Relaxed structures from a DFT study of Ce on Si's site in Si3N4 (P63/m)

They can include metastable forms and reference structures, such as a clean host or a free molecule. Learned potentials proposed many of the starting structures, and made any amorphous part.

A periodic cell (CeN96Si71, charge -1, atomic moments summing to 0.9 μB), relaxed in r2SCAN with forces of up to 0.18 eV/Å left:
168
Lattice="0 13.1731 0 11.4083 6.5866 0 -3.8028 6.5866 -11.6244" pbc="T T T"
N -2.186 8.6 -10.896
N 3.754 10.948 -10.898
N 1.013 11.006 -10.9
Si -2.28 11.609 -10.9
Si 5.304 11.623 -10.9
Si 2.392 12.023 -10.901
N -2.303 13.403 -10.902
N 5.082 13.368 -10.901
Ce 7.551 13.687 -10.899
N 1.321 15.108 -10.901
Si -0.238 15.839 -10.899
N -2.798 17.644 -10.898
N 0.018 17.552 -10.899
N 4.782 17.599 -10.9
N 7.608 17.644 -10.895
Si 1.606 18.241 -10.897
Si 6.269 18.548 -10.899
Si -1.311 18.607 -10.896
N 1.401 19.962 -10.895
N 5.21 21.769 -10.899
Si 3.607 22.4 -10.898
N 6.243 11.284 -9.46
Si -2.416 14.314 -9.46
Si 4.004 17.093 -9.457
N 7.602 21.955 -9.451
N -1.435 6.398 -9.444
Si -1.479 8.189 -9.441
N 0.104 8.809 -9.388
Si 0.216 10.53 -9.437
N -1.359 11.207 -9.441
N 2.373 12.964 -9.444
Si 5.063 14.337 -9.376
Si 2.157 14.687 -9.443
N -1.047 15.388 -9.436
N 3.722 15.386 -9.445
N 2.411 17.794 -9.438
N 6.138 19.553 -9.439
Si 1.425 20.905 -9.434
Si 6.012 21.255 -9.444
N 2.836 21.887 -9.446
Si 7.81 23.656 -9.438
N 6.535 15.11 -9.317
Si 7.377 15.796 -8.05
Si -1.397 5.442 -7.982
N -2.39 8.575 -8.002
Si 3.601 9.239 -7.988
N 1.023 11.012 -7.979
N 3.788 10.951 -8.006
N 8.604 11.01 -7.991
Si -2.237 11.626 -8.017
Si 5.36 11.652 -7.974
Si 2.423 12.02 -7.984
N -2.412 13.367 -8.005
N 1.341 15.135 -7.984
Si -0.232 15.86 -7.984
N 7.583 17.529 -7.982
N -0.017 17.576 -7.989
N 4.803 17.572 -7.996
Si 1.582 18.235 -7.984
Si 6.217 18.584 -8.011
N 1.409 19.956 -7.984
N 5.195 21.75 -7.99
N 5.044 13.334 -7.941
Si 8.978 20.903 -6.555
N -1.422 6.384 -6.53
Si 1.373 7.737 -6.533
Si -1.597 8.114 -6.54
N 2.784 8.746 -6.542
N 0 8.782 -6.524
Si 0.197 10.502 -6.542
Si 7.804 10.494 -6.532
N -1.388 11.199 -6.546
N 6.221 11.205 -6.538
N 2.372 12.967 -6.532
Si 5.174 14.325 -6.527
Si 2.2 14.692 -6.536
N 6.6 15.31 -6.529
N -1.037 15.351 -6.54
N 3.791 15.368 -6.537
Si 4.002 17.08 -6.544
N 2.413 17.78 -6.534
N 6.184 19.542 -6.549
Si 6.012 21.265 -6.542
N 7.599 21.952 -6.545
N -0.015 4.383 -5.09
Si 1.578 5.056 -5.078
Si -1.391 5.427 -5.078
N 1.401 6.784 -5.084
N 5.169 8.552 -5.093
Si 3.584 9.255 -5.09
N 1.006 10.997 -5.085
N 3.789 10.974 -5.092
N 8.609 10.999 -5.084
Si 5.38 11.655 -5.083
Si 2.406 12.019 -5.085
N 5.195 13.373 -5.07
N 1.368 15.145 -5.087
N 8.985 15.144 -5.08
Si -0.224 15.836 -5.077
Si 7.392 15.832 -5.093
N 4.808 17.58 -5.092
N 7.593 17.554 -5.077
Si 9.182 18.236 -5.099
Si 6.212 18.595 -5.097
N 8.997 19.958 -5.107
Si 8.975 20.909 -3.652
N 2.414 4.612 -3.629
N 6.176 6.376 -3.647
Si 1.373 7.728 -3.627
Si 6.001 8.099 -3.64
N -0.001 8.778 -3.628
N 2.767 8.765 -3.64
N 7.59 8.781 -3.645
Si 0.198 10.494 -3.638
Si 7.805 10.493 -3.629
N 6.214 11.191 -3.635
N 2.378 12.972 -3.635
N 9.989 12.958 -3.626
Si 5.178 14.329 -3.628
Si 2.202 14.704 -3.629
Si 9.818 14.682 -3.633
N -1.012 15.314 -3.641
N 6.592 15.33 -3.629
N 3.801 15.368 -3.643
Si 4.001 17.088 -3.636
N 10.026 17.793 -3.638
N -0.024 4.357 -2.187
Si 1.566 5.038 -2.159
Si 6.225 5.43 -2.194
N 1.398 6.781 -2.177
N 5.142 8.546 -2.194
Si 3.571 9.272 -2.192
N 0.999 11.009 -2.179
N 3.786 10.988 -2.187
N 8.606 10.987 -2.18
Si 5.384 11.65 -2.184
Si 2.405 12.029 -2.186
Si 10.02 11.999 -2.163
N 5.211 13.371 -2.18
N 1.409 15.159 -2.166
N 9.001 15.164 -2.183
Si 7.405 15.825 -2.185
N 7.591 17.537 -2.165
N 4.824 17.598 -2.197
Si 9.163 18.238 -2.203
N 8.847 19.92 -2.236
Si -0.232 2.624 -2.121
N 10.334 8.527 -0.854
Si 8.864 7.75 -0.802
N 3.906 15.396 -0.781
Si 4.018 3.944 -0.738
N 2.442 4.619 -0.734
N 6.176 6.377 -0.734
Si 1.387 7.728 -0.72
Si 5.958 8.098 -0.734
N -0.003 8.782 -0.723
N 2.757 8.802 -0.74
N 7.522 8.799 -0.735
Si 0.205 10.483 -0.733
Si 7.806 10.506 -0.718
N 6.213 11.206 -0.733
N 2.368 12.985 -0.724
N 9.942 12.967 -0.735
Si 5.228 14.32 -0.732
Si 9.815 14.669 -0.729
Si 2.323 14.776 -0.728
N 6.64 15.301 -0.725
N 10.046 17.871 -0.715

A periodic cell (CeN48Si35, charge -2, atomic moments summing to 1.5 μB), relaxed in r2SCAN with forces of up to 0.27 eV/Å left:
84
Lattice="3.8028 -6.5866 5.8122 -7.6055 0 5.8122 -3.8028 -6.5866 -5.8122" pbc="T T T"
Ce -3.81 -6.183 -5.102
N -2.797 -8.732 -2.175
N -2.357 -4.537 -2.191
N -6.343 -6.402 -2.142
N -1.086 -11.174 -0.854
Si -3.597 -9.228 -0.714
N -5.188 -8.517 -0.726
N -1.468 -6.752 -0.727
N -9.012 -6.745 -0.741
Si -6.176 -5.409 -0.736
Si -1.584 -5.042 -0.738
N -4.743 -4.457 -0.72
N -1.364 -1.893 -0.742
N -7.597 -8.756 0.712
N -2.822 -8.707 0.723
N 0.006 -8.651 0.733
Si -6.009 -8.072 0.734
Si -1.337 -7.757 0.727
Si -8.938 -7.687 0.732
N -6.2 -6.351 0.734
N -2.382 -4.545 0.727
Si -3.987 -3.913 0.71
N -3.824 -2.191 0.723
Si -2.258 -1.504 0.714
Si -2.513 -11.973 2.229
Si -5.434 -11.615 2.183
N -3.863 -10.926 2.166
Si -3.598 -9.219 2.167
N -5.193 -8.523 2.185
N -9.006 -6.753 2.206
N -1.475 -6.756 2.179
Si -6.177 -5.414 2.191
Si 1.401 -5.418 2.163
Si -1.585 -5.053 2.178
Si -9.088 -4.972 2.174
N -4.77 -4.419 2.169
N 0.005 -4.368 2.176
N -7.498 -4.336 2.236
Si 0.215 -2.668 2.193
Si -7.381 -2.62 2.175
N -1.363 -1.895 2.177
N -1.059 -11.198 2.303
N -6.205 -11.151 3.644
Si -0.207 -10.542 3.555
N -7.622 -8.774 3.632
N -0.025 -8.809 3.645
N -2.786 -8.719 3.613
Si 1.548 -8.112 3.583
Si -1.37 -7.727 3.601
N -6.184 -6.365 3.637
N 1.252 -6.411 3.576
N -2.428 -4.572 3.626
Si -4.009 -3.887 3.62
N -3.814 -2.181 3.604
N -6.575 -2.128 3.636
Si -2.235 -1.496 3.644
Si -5.173 -1.111 3.624
Si -7.842 -10.511 3.709
Si -6.031 -8.104 3.654
Si -8.985 -7.719 3.661
N -3.699 -10.92 5.032
Si 1.282 -5.397 5.012
Si -5.291 -11.549 5.09
Si -3.578 -9.207 5.069
N -5.155 -8.525 5.077
N -1.426 -6.77 5.069
Si -6.203 -5.412 5.091
Si -1.627 -5.047 5.08
N -7.589 -4.366 5.094
N -4.823 -4.357 5.064
N -0.068 -4.344 5.073
Si -7.392 -2.66 5.069
N -5.982 -11.137 6.541
N -2.775 -8.724 6.53
Si -6.076 -8.114 6.529
Si -1.384 -7.708 6.524
N 1.253 -6.357 6.531
N -6.099 -6.327 6.523
N -2.461 -4.604 6.529
Si -4.031 -3.888 6.542
N -6.59 -2.129 6.539
N -5.147 -8.511 7.985
N -1.428 -6.759 7.977
N -4.815 -4.374 7.989

A periodic cell (CeN48Si35, charge -3, atomic moments summing to 0.9 μB), relaxed in r2SCAN with forces of up to 0.28 eV/Å left:
84
Lattice="3.8028 -6.5866 5.8122 -7.6055 0 5.8122 -3.8028 -6.5866 -5.8122" pbc="T T T"
Ce -3.727 -6.24 -5.098
N -2.798 -8.734 -2.159
N -6.313 -6.404 -2.152
N -2.358 -4.523 -2.176
N -1.081 -11.166 -0.845
N -8.971 -6.737 -0.799
Si -3.602 -9.235 -0.707
N -5.201 -8.529 -0.719
N -1.478 -6.753 -0.698
Si -6.175 -5.409 -0.744
Si -1.581 -5.041 -0.733
N -4.743 -4.453 -0.721
N -1.378 -1.917 -0.748
N -7.635 -8.72 0.715
N -2.832 -8.707 0.731
N 0.004 -8.643 0.745
Si -6.036 -8.071 0.734
Si -1.346 -7.757 0.739
Si -8.998 -7.615 0.733
N -6.191 -6.346 0.731
N -2.381 -4.547 0.734
Si -3.984 -3.911 0.709
N -3.824 -2.19 0.714
Si -2.248 -1.505 0.713
Si -2.493 -11.972 2.216
Si -5.436 -11.614 2.173
N -3.861 -10.935 2.162
Si -3.608 -9.227 2.168
N -5.204 -8.528 2.181
N -1.481 -6.753 2.185
Si -6.179 -5.413 2.191
Si 1.405 -5.415 2.169
Si -9.091 -4.986 2.193
Si -1.584 -5.05 2.185
N -4.77 -4.418 2.167
N 0.006 -4.373 2.193
N -7.497 -4.337 2.241
Si 0.216 -2.663 2.194
Si -7.381 -2.625 2.169
N -1.38 -1.929 2.181
N -1.06 -11.171 2.29
N -8.959 -6.744 2.267
Si -0.209 -10.541 3.549
N -6.204 -11.137 3.625
N -0.031 -8.804 3.643
N -2.797 -8.716 3.611
Si 1.548 -8.117 3.584
Si -1.377 -7.727 3.601
N -6.166 -6.365 3.64
N 1.264 -6.413 3.58
N -2.433 -4.573 3.628
Si -4.011 -3.881 3.619
N -3.814 -2.18 3.59
N -6.572 -2.131 3.622
Si -2.234 -1.502 3.642
Si -5.172 -1.105 3.599
Si -7.841 -10.513 3.715
N -7.622 -8.775 3.653
Si -6.035 -8.107 3.655
Si -8.982 -7.717 3.685
N -3.7 -10.923 5.017
Si 1.301 -5.4 5.025
Si -5.297 -11.566 5.069
Si -3.584 -9.216 5.066
N -5.157 -8.525 5.078
N -1.438 -6.769 5.06
Si -6.199 -5.409 5.092
Si -1.631 -5.044 5.081
N -7.587 -4.371 5.086
N -0.066 -4.354 5.079
N -4.824 -4.349 5.064
Si -7.39 -2.656 5.068
N -5.958 -11.153 6.541
N -2.776 -8.731 6.52
Si -6.078 -8.114 6.531
Si -1.385 -7.712 6.509
N 1.251 -6.365 6.532
N -6.094 -6.324 6.526
N -2.469 -4.585 6.522
Si -4.043 -3.854 6.543
N -6.601 -2.167 6.54
N -1.441 -6.759 7.945
N -5.148 -8.513 7.982
N -4.815 -4.368 7.989

A periodic cell (CeN96Si71, charge -2, atomic moments summing to 1.5 μB), relaxed in r2SCAN with forces of up to 0.27 eV/Å left:
168
Lattice="0 13.1731 0 11.4083 6.5866 0 -3.8028 6.5866 -11.6244" pbc="T T T"
N -2.189 8.594 -10.895
N 1.024 10.998 -10.9
N 3.779 10.954 -10.897
Si -2.275 11.607 -10.899
Si 5.344 11.648 -10.899
Si 2.411 12.017 -10.901
N -2.296 13.403 -10.901
N 5.048 13.377 -10.9
Ce 7.587 13.55 -10.899
N 1.317 15.115 -10.901
Si -0.243 15.853 -10.899
N -2.798 17.601 -10.896
N -0.001 17.566 -10.898
N 4.777 17.602 -10.897
N 7.612 17.653 -10.894
Si 1.592 18.24 -10.895
Si 6.267 18.544 -10.896
Si -1.346 18.633 -10.895
N 1.408 19.964 -10.894
N 5.208 21.756 -10.896
Si 3.614 22.41 -10.897
Si -2.414 14.313 -9.458
Si 4.002 17.087 -9.455
N -1.409 6.396 -9.419
Si -1.498 8.18 -9.443
N 0.096 8.805 -9.382
Si 0.217 10.522 -9.441
N -1.353 11.212 -9.441
N 6.234 11.249 -9.438
N 2.365 12.961 -9.445
Si 5.081 14.342 -9.387
Si 2.158 14.685 -9.446
N -1.045 15.386 -9.433
N 3.72 15.384 -9.44
N 2.407 17.79 -9.438
N 6.135 19.549 -9.435
Si 1.419 20.907 -9.434
Si 6.012 21.252 -9.441
N 2.833 21.892 -9.446
N 7.602 21.946 -9.441
Si 7.809 23.652 -9.43
N 6.527 15.136 -9.319
Si 7.375 15.791 -8.059
Si -1.392 5.44 -7.974
N -2.388 8.583 -7.991
Si 3.599 9.239 -7.988
N 3.785 10.948 -7.997
N 1.023 11.006 -7.98
Si -2.237 11.623 -8.018
Si 5.361 11.646 -7.971
Si 2.421 12.017 -7.988
N -2.408 13.365 -8.002
N 1.341 15.131 -7.985
Si -0.231 15.858 -7.982
N 7.584 17.53 -7.978
N -0.012 17.571 -7.978
N 4.799 17.576 -7.993
Si 1.583 18.233 -7.984
Si 6.218 18.58 -8.01
N 1.417 19.955 -7.983
N 5.19 21.741 -7.986
N 8.613 24.171 -7.98
N 5.049 13.329 -7.943
Si 8.979 20.901 -6.553
N -1.421 6.38 -6.518
Si 1.374 7.734 -6.533
Si -1.598 8.111 -6.539
N 2.784 8.743 -6.54
N 0.001 8.777 -6.52
Si 0.197 10.497 -6.545
Si 7.804 10.491 -6.528
N -1.386 11.199 -6.548
N 6.22 11.201 -6.529
N 2.37 12.964 -6.536
Si 5.18 14.321 -6.534
Si 2.202 14.69 -6.539
N -1.034 15.347 -6.538
N 6.601 15.311 -6.524
N 3.793 15.364 -6.536
Si 4.004 17.076 -6.543
N 2.415 17.777 -6.532
N 6.184 19.54 -6.546
Si 6.012 21.262 -6.54
N 7.598 21.949 -6.54
N -0.014 4.38 -5.087
Si 1.579 5.052 -5.077
Si -1.391 5.423 -5.07
N 1.402 6.78 -5.083
N 5.169 8.549 -5.091
Si 3.584 9.254 -5.09
N 1.007 10.991 -5.089
N 3.789 10.971 -5.092
N 8.61 10.995 -5.077
Si 5.381 11.653 -5.078
Si 2.405 12.016 -5.09
N 5.197 13.371 -5.071
N 1.372 15.144 -5.092
N 8.986 15.141 -5.075
Si -0.222 15.832 -5.075
Si 7.393 15.829 -5.092
N 4.809 17.578 -5.091
N 7.595 17.552 -5.077
Si 9.184 18.235 -5.101
Si 6.214 18.592 -5.096
N 8.997 19.957 -5.104
N 2.417 4.611 -3.629
N 6.174 6.373 -3.647
Si 1.373 7.725 -3.626
Si 6.003 8.096 -3.638
N -0.002 8.774 -3.629
N 2.768 8.76 -3.642
N 7.591 8.777 -3.643
Si 0.198 10.491 -3.64
Si 7.805 10.489 -3.624
N 6.215 11.188 -3.631
N 2.378 12.968 -3.646
N 9.991 12.955 -3.62
Si 5.181 14.326 -3.629
Si 2.202 14.701 -3.629
Si 9.817 14.678 -3.629
N -1.01 15.313 -3.643
N 6.592 15.329 -3.627
N 3.803 15.365 -3.647
Si 4.003 17.084 -3.634
N 10.026 17.79 -3.645
Si 8.98 20.906 -3.643
N -0.022 4.357 -2.19
Si 1.567 5.034 -2.158
Si 6.225 5.428 -2.192
N 1.402 6.778 -2.177
N 5.141 8.541 -2.194
Si 3.572 9.271 -2.192
N 1.008 10.996 -2.188
N 3.79 10.984 -2.196
N 8.601 10.99 -2.176
Si 5.385 11.649 -2.18
Si 2.41 12.027 -2.191
Si 10.021 11.994 -2.157
N 5.22 13.37 -2.179
N 1.412 15.168 -2.176
N 8.996 15.156 -2.182
Si 7.404 15.825 -2.182
N 7.589 17.535 -2.172
N 4.824 17.594 -2.197
Si 9.164 18.233 -2.204
N 8.851 19.916 -2.231
Si -0.233 2.618 -2.11
Si 8.883 7.756 -0.788
N 10.327 8.552 -0.85
N 3.899 15.392 -0.786
Si 4.02 3.936 -0.736
N 2.448 4.624 -0.734
N 6.168 6.374 -0.734
Si 1.389 7.726 -0.719
Si 5.959 8.097 -0.731
N -0.003 8.772 -0.729
N 2.759 8.8 -0.742
N 7.521 8.797 -0.738
Si 0.204 10.478 -0.738
Si 7.804 10.5 -0.714
N 6.208 11.203 -0.728
N 2.394 12.983 -0.748
N 9.939 12.963 -0.732
Si 5.223 14.322 -0.73
Si 9.816 14.666 -0.727
Si 2.305 14.767 -0.724
N 6.637 15.306 -0.721
N 10.038 17.837 -0.735

A periodic cell (CeN48Si35, charge -1, net moment 1 μB), relaxed in HSE06:
84
Lattice="3.8028 -6.5866 5.8122 -7.6055 0 5.8122 -3.8028 -6.5866 -5.8122" pbc="T T T"
N -2.8 -8.729 -2.183
N -2.354 -4.541 -2.198
N -6.358 -6.405 -2.134
N -1.073 -11.214 -0.861
Si -3.595 -9.226 -0.716
N -5.184 -8.517 -0.736
N -1.462 -6.75 -0.736
N -9.044 -6.742 -0.716
Si -6.175 -5.416 -0.727
Si -1.581 -5.042 -0.736
N -4.741 -4.47 -0.723
N -1.354 -1.858 -0.72
Ce -0.045 -12.649 0.702
N -7.581 -8.771 0.71
N -2.817 -8.71 0.719
N 0.005 -8.662 0.733
Si -5.995 -8.079 0.732
Si -1.332 -7.756 0.722
Si -8.904 -7.713 0.732
N -6.209 -6.36 0.738
N -2.379 -4.533 0.724
Si -3.993 -3.926 0.712
N -3.848 -2.201 0.726
Si -2.296 -1.534 0.714
Si -2.529 -11.989 2.242
Si -5.431 -11.615 2.185
N -3.858 -10.927 2.167
Si -3.594 -9.215 2.166
N -5.19 -8.527 2.186
N -9.041 -6.75 2.18
N -1.471 -6.755 2.175
Si -6.172 -5.42 2.195
Si 1.395 -5.42 2.154
Si -1.585 -5.053 2.175
Si -9.069 -4.962 2.177
N -4.767 -4.427 2.172
N 0.006 -4.36 2.168
N -7.488 -4.332 2.236
Si 0.216 -2.663 2.186
N -1.353 -1.861 2.156
N -1.043 -11.246 2.309
Si -0.204 -10.545 3.565
N -7.63 -8.775 3.626
N -0.023 -8.815 3.648
N -2.779 -8.722 3.613
Si 1.546 -8.112 3.585
Si -1.364 -7.724 3.6
N -6.196 -6.37 3.638
N 1.244 -6.413 3.569
N -2.422 -4.565 3.625
Si -4.007 -3.889 3.622
N -3.815 -2.18 3.607
N -6.582 -2.112 3.645
Si -2.237 -1.497 3.64
Si -5.173 -1.108 3.632
N -6.208 -11.162 3.654
Si -7.841 -10.509 3.696
Si -6.033 -8.109 3.654
Si -8.989 -7.716 3.653
N -3.69 -10.915 5.037
Si 1.265 -5.412 5
Si -5.272 -11.539 5.088
Si -3.577 -9.198 5.069
N -5.161 -8.535 5.078
N -1.415 -6.769 5.071
Si -6.206 -5.413 5.089
Si -1.625 -5.047 5.079
N -7.589 -4.357 5.098
N -4.825 -4.357 5.066
N -0.062 -4.345 5.074
Si -7.391 -2.655 5.076
N -5.984 -11.137 6.541
N -2.785 -8.713 6.534
Si -6.079 -8.116 6.531
Si -1.397 -7.703 6.528
N 1.291 -6.372 6.531
N -6.102 -6.33 6.52
N -2.456 -4.614 6.532
Si -4.025 -3.904 6.54
N -6.597 -2.077 6.539
Si -3.579 -9.199 7.992
N -5.154 -8.521 7.992
N -1.418 -6.757 7.986
N -4.818 -4.377 7.988

A periodic cell (CeN48Si35, charge -2, net moment 2 μB), relaxed in HSE06 with forces of up to 0.14 eV/Å left:
84
Lattice="3.8028 -6.5866 5.8122 -7.6055 0 5.8122 -3.8028 -6.5866 -5.8122" pbc="T T T"
Ce -3.786 -6.171 -5.094
N -2.798 -8.733 -2.178
N -2.357 -4.527 -2.186
N -6.34 -6.404 -2.146
N -1.082 -11.171 -0.849
Si -3.592 -9.235 -0.716
N -5.186 -8.523 -0.734
N -9.015 -6.744 -0.741
N -1.468 -6.749 -0.727
Si -6.178 -5.414 -0.738
Si -1.584 -5.038 -0.735
N -4.746 -4.462 -0.722
N -1.368 -1.891 -0.725
N -7.596 -8.754 0.709
N -2.823 -8.706 0.721
N 0.008 -8.645 0.737
Si -6.006 -8.077 0.73
Si -1.338 -7.754 0.726
Si -8.934 -7.679 0.73
N -6.199 -6.355 0.734
N -2.385 -4.542 0.729
Si -3.995 -3.922 0.711
N -3.844 -2.199 0.724
Si -2.285 -1.524 0.713
Si -2.506 -11.98 2.224
Si -5.432 -11.613 2.18
N -3.858 -10.932 2.161
Si -3.595 -9.223 2.165
N -5.191 -8.526 2.183
N -9.006 -6.751 2.204
N -1.475 -6.754 2.179
Si -6.179 -5.419 2.192
Si 1.402 -5.416 2.164
Si -1.585 -5.051 2.178
Si -9.087 -4.97 2.183
N -4.772 -4.424 2.171
N 0.006 -4.365 2.177
N -7.496 -4.336 2.241
Si 0.216 -2.663 2.187
Si -7.382 -2.621 2.178
N -1.369 -1.898 2.16
N -1.062 -11.188 2.299
N -6.206 -11.146 3.637
Si -0.211 -10.54 3.556
N -7.626 -8.771 3.632
N -0.025 -8.807 3.65
N -2.787 -8.718 3.613
Si 1.548 -8.111 3.59
Si -1.369 -7.725 3.601
N -6.186 -6.368 3.64
N 1.254 -6.41 3.577
N -2.428 -4.57 3.626
Si -4.01 -3.885 3.621
N -3.814 -2.179 3.601
N -6.576 -2.126 3.639
Si -2.233 -1.497 3.637
Si -5.174 -1.107 3.623
Si -7.844 -10.509 3.708
Si -6.033 -8.109 3.653
Si -8.987 -7.715 3.66
N -3.699 -10.92 5.026
Si 1.294 -5.405 5.018
Si -5.291 -11.549 5.079
Si -3.58 -9.207 5.067
N -5.158 -8.528 5.078
N -1.428 -6.771 5.069
Si -6.204 -5.411 5.091
Si -1.624 -5.047 5.08
N -7.589 -4.362 5.097
N -4.825 -4.353 5.065
N -0.061 -4.353 5.075
Si -7.392 -2.655 5.075
N -5.969 -11.136 6.54
N -2.784 -8.723 6.531
Si -6.075 -8.112 6.533
Si -1.395 -7.708 6.523
N 1.273 -6.376 6.532
N -6.095 -6.324 6.525
N -2.461 -4.606 6.527
Si -4.03 -3.886 6.542
N -6.589 -2.118 6.539
N -5.15 -8.515 7.992
N -1.43 -6.759 7.974
N -4.816 -4.371 7.988

A periodic cell (CeN48Si35, charge -4), relaxed in HSE06:
84
Lattice="3.8028 -6.5866 5.8122 -7.6055 0 5.8122 -3.8028 -6.5866 -5.8122" pbc="T T T"
N -2.825 -8.679 -2.193
N -6.292 -6.454 -2.226
N -2.388 -4.587 -2.186
Si -4.029 -3.945 -2.048
N -1.412 -10.855 -1.215
Si -6.18 -5.471 -0.823
Si -3.552 -9.336 -0.735
N -5.15 -8.561 -0.727
N -8.973 -6.808 -0.74
N -1.473 -6.753 -0.745
Si -1.57 -5.04 -0.726
N -1.396 -2.021 -0.729
N -4.715 -4.591 -0.61
Ce -0.412 -10.611 0.716
N -7.585 -8.768 0.695
N -2.727 -8.8 0.731
N 0.076 -8.404 0.744
Si -5.989 -8.101 0.716
Si -8.964 -7.716 0.728
Si -1.381 -7.648 0.739
N -6.214 -6.388 0.717
N -3.797 -2.391 0.745
Si -2.269 -1.554 0.72
N -2.35 -4.639 0.759
Si -3.97 -4.049 0.789
Si -2.492 -12.034 1.946
N -3.917 -10.994 2.165
Si -3.578 -9.324 2.185
N -5.156 -8.533 2.18
N -8.949 -6.805 2.207
N -1.485 -6.755 2.216
Si -6.199 -5.468 2.189
Si -9.083 -5.069 2.199
Si -1.536 -5.043 2.221
N -4.764 -4.532 2.219
N 0.048 -4.367 2.217
Si -7.333 -2.648 2.167
Si 0.211 -2.647 2.182
N -1.389 -2.006 2.168
Si 1.455 -5.392 2.29
N -7.506 -4.376 2.269
N -1.334 -10.983 2.663
Si -7.846 -10.465 3.538
N -7.577 -8.754 3.631
N -2.814 -8.738 3.623
Si 1.575 -8.109 3.631
Si -1.405 -7.75 3.633
N -2.415 -4.581 3.638
Si -3.994 -3.914 3.613
N -3.809 -2.218 3.598
Si -2.215 -1.531 3.624
Si -5.183 -1.163 3.635
N -6.255 -11.192 3.665
N -0.018 -8.805 3.679
Si -5.978 -8.107 3.658
Si -8.981 -7.742 3.651
N -6.182 -6.386 3.672
N 1.357 -6.426 3.66
N -6.571 -2.193 3.666
N -3.701 -10.96 5.007
N -1.544 -6.811 5.048
N -4.815 -4.365 5.037
Si -5.281 -11.657 5.065
Si -3.528 -9.239 5.117
N -5.126 -8.526 5.109
Si -6.185 -5.403 5.113
Si -1.617 -5.095 5.091
N -7.579 -4.385 5.123
N -0.079 -4.421 5.104
Si -7.4 -2.662 5.098
Si 1.372 -5.464 5.336
N -5.89 -11.265 6.542
Si -1.112 -7.647 6.547
N -2.471 -4.643 6.526
Si -4.001 -3.892 6.474
N -6.575 -2.151 6.542
N -2.694 -8.763 6.55
Si -5.941 -7.983 6.564
N 0.561 -6.704 6.555
N -6.016 -6.258 6.578
N -4.787 -4.349 7.886
N -5.128 -8.539 8.004
N -1.562 -6.808 8.043
Si -1.66 -5.09 8.004

A periodic cell (CeN48Si35, charge -1, net moment 1 μB), relaxed in DD-RSH-CAM:
84
Lattice="3.8028 -6.5866 5.8122 -7.6055 0 5.8122 -3.8028 -6.5866 -5.8122" pbc="T T T"
N -2.806 -8.73 -2.183
N -2.351 -4.547 -2.201
N -6.354 -6.403 -2.131
N -1.081 -11.217 -0.882
Si -3.6 -9.226 -0.716
N -5.187 -8.515 -0.734
N -9.041 -6.752 -0.715
N -1.464 -6.752 -0.74
Si -6.17 -5.413 -0.726
Si -1.58 -5.045 -0.738
N -4.738 -4.466 -0.718
N -1.358 -1.852 -0.718
Ce -0.044 -12.651 0.686
N -7.578 -8.772 0.71
N -2.82 -8.712 0.719
N 0.008 -8.634 0.732
Si -5.996 -8.074 0.733
Si -8.904 -7.72 0.733
Si -1.339 -7.75 0.723
N -6.203 -6.356 0.74
N -2.378 -4.539 0.724
Si -3.989 -3.927 0.714
N -3.85 -2.201 0.727
Si -2.305 -1.528 0.715
Si -2.525 -11.988 2.245
Si -5.428 -11.621 2.187
N -3.857 -10.93 2.17
Si -3.599 -9.218 2.166
N -5.193 -8.526 2.186
N -9.037 -6.759 2.181
N -1.473 -6.756 2.179
Si -6.166 -5.415 2.196
Si 1.397 -5.413 2.153
Si -1.583 -5.055 2.176
Si -9.059 -4.972 2.179
N -4.763 -4.423 2.174
N 0.005 -4.357 2.168
N -7.484 -4.332 2.238
Si 0.209 -2.66 2.187
N -1.359 -1.858 2.155
N -1.043 -11.251 2.322
Si -0.2 -10.546 3.569
N -7.628 -8.776 3.626
N -0.023 -8.816 3.648
N -2.784 -8.723 3.613
Si 1.542 -8.107 3.584
Si -1.369 -7.729 3.601
N -6.192 -6.365 3.638
N 1.244 -6.41 3.565
N -2.42 -4.569 3.626
Si -4.001 -3.889 3.623
N -3.814 -2.18 3.609
N -6.588 -2.114 3.645
Si -2.239 -1.492 3.643
Si -5.176 -1.115 3.632
N -6.204 -11.171 3.657
Si -7.837 -10.512 3.689
Si -6.034 -8.104 3.654
Si -8.992 -7.722 3.653
N -3.687 -10.916 5.037
Si 1.26 -5.409 4.995
Si -5.262 -11.548 5.089
Si -3.582 -9.199 5.068
N -5.163 -8.531 5.077
N -1.417 -6.774 5.072
Si -6.203 -5.406 5.087
Si -1.624 -5.053 5.08
N -7.59 -4.355 5.097
N -4.82 -4.354 5.065
N -0.066 -4.345 5.073
Si -7.397 -2.654 5.074
N -5.964 -11.148 6.543
N -2.79 -8.715 6.534
Si -6.076 -8.102 6.53
Si -1.402 -7.708 6.529
N 1.286 -6.368 6.529
N -6.102 -6.318 6.519
N -2.451 -4.618 6.534
Si -4.017 -3.905 6.539
N -6.606 -2.072 6.538
Si -3.584 -9.199 7.992
N -5.157 -8.517 7.993
N -1.419 -6.764 7.988
N -4.814 -4.375 7.981
